First-principles data

Pd₂Si (palladium silicide) (P6₃/mmc), P = 6 GPa | GGA-PBEsol | density of electronic states g(E) within roughly 0.2 eV on either side of the Fermi level: 0.442 states/eV per atom
CuP₂Si (I4̄2d), -1.2% biaxial strain parallel to (001) | GGA-PBE | unit cell dimension a: 5.254 angstrom | cell length c: 10.48 angstrom | mass density: 3.527 g/cm³ | nearest-neighbor distance averaged over all atoms: 2.272 angstrom | shortest Si–neighbor distance in the first coordination shell: 2.275 angstrom | maximum distance from Si to its first-shell neighbors: 2.275 angstrom
Al₂Co₂TiW (C222₁) | EAM (force field) | Hill shear modulus: 49.28 GPa | E_VRH: 132.7 GPa | ω_max(Γ) of the simulation cell: 449.9 cm-1 | energy difference ΔE with respect to the Imm2 ordered configuration: -12.14 meV per atom
Nb₃S₇SeW (P3m1), +1% (0001) biaxial strain, out-of-plane dimension fixed | revTPSS (remark: doubtful) | density of electronic states g(E) within roughly 0.4 eV on either side of the Fermi level: 0.526 states/eV per atom
AsGa₄P₃ (P4̄3m), +2.4% strain along the [110] axis, no transverse cell relaxation | HSE06@PBE | calculated smallest direct gap: 1.687 eV
BN (P-6m2) | GFN1-xTB (tight binding) | Hill shear modulus: 78.62 GPa | E_VRH: 195.0 GPa | elastic stiffness coefficient c11: 837.4 GPa | elastic stiffness coefficient c12: 238.7 GPa | elastic stiffness coefficient c13: 0.90 GPa [measured: BN (cubic, F-43m): shear modulus = 405 GPa (polycrystal, 298 K); BN (hexagonal, P63/mmc): Young's modulus = 33.9 GPa (ceramic, 297 K, hot-pressed, 97% BN, perpendicular to molding pressure)]
Al₈AsP₄Sb₃ (R3m), -3% biaxial strain parallel to (0001) | GGA-PBEsol | E_strained − E_unstrained: 20.93 meV per atom | half-trace of the in-plane stress tensor (compression negative): -4.815 GPa
cubic barium ruthenate | SevenNet-0 (machine-learned potential) | formation energy: -1.76 eV/atom
Fe5Co3 (Im-3m), -0.8% biaxial strain in the (001) plane | SevenNet-l3i5 (machine-learned potential) | atomic volume: 10.8 A^3/atom
CNY₂ (R3̄m) | r²SCAN | formation energy: -1.02 eV/atom
N₂ScY (P4/mmm) | GGA-PBEsol | elastic stiffness coefficient c44: 141.3 GPa
GaNiSn (I4mm) | GGA-PBEsol | calculated band gap: 0.00 eV
AgAuPd₆Sn₄ (P3̄m1), P = 1.5 GPa | r²SCAN | atomic volume: 17.1 A^3/atom
B2 GaRu | r²SCAN | atomic volume: 13.5 A^3/atom [measured: volume = 13.64 Å³/atom (diffraction)]
HfSe₄Sn (P4/mmm) | SCAN | calculated band gap: 0.00 eV
Ni₄PtZn₅ (C2/m), +3% strain along the [100] axis, no transverse cell relaxation | GGA-PBE | uniaxial stress (tension positive): 6.051 GPa
MoS₆TiW, two-dimensional structure, uniaxial ΔL/L0 = +1% along the in-plane direction orthogonal to a shortest lattice vector | CHGNet 0.3.0 (machine-learned potential) | E_strained − E_unstrained: 0.648 meV per atom | uniaxial stress (tension positive): 0.700 N/m
Co3Se4 (C2/m) | MACE-MPA-0 (machine-learned potential) | formation energy: -0.28 eV/atom [measured: Co0.75Se (alloy): formation enthalpy = -54.5 kJ/mol (298.15 K, recalculated from high-temperature measurements)]
GeSe (Fm-3m), on the lattice of SnSe | GGA-PBE | Hill shear modulus: 26.06 GPa | E_VRH: 56.06 GPa | elastic stiffness coefficient c11: 57.72 GPa | elastic stiffness coefficient c12: 4.16 GPa | elastic stiffness coefficient c44: 25.60 GPa
BaO₉Sr₂Ti₃ (P3̄m1), +1% biaxial strain parallel to (112̄0) | SevenNet-0 (machine-learned potential) | atomic volume: 12.7 A^3/atom
KO₆ScZr₂ (Pmm2), P = 12 GPa | vdW-DF2 (remark: doubtful) | hole eff. mass (directional harmonic avg.): 2.259 m_0
Co₂P₂Sr (I4/mmm), [001] axis strained uniaxially by +0.8% | LDA | density of electronic states g(E) within roughly 0.2 eV on either side of the Fermi level: 0.917 states/eV per atom | largest single-site spin moment (m_max): 0.000 μ_B
Al₂As₃GaInP (Pm), +0.5% biaxial strain parallel to (001) | GGA-PBEsol | unit cell dimension a: 5.724 angstrom | cell length b: 4.058 angstrom | cell length c: 8.089 angstrom | mass density: 4.367 g/cm³ | nearest-neighbor distance averaged over all atoms: 2.439 angstrom | shortest P–neighbor distance in the first coordination shell: 2.366 angstrom
B₂NP (R3m), -1% biaxial strain parallel to (0001) | PET-MAD-S 1.6 (machine-learned potential) | E_strained − E_unstrained: 2.868 meV per atom | half-trace of the in-plane stress tensor (compression negative): -5.107 GPa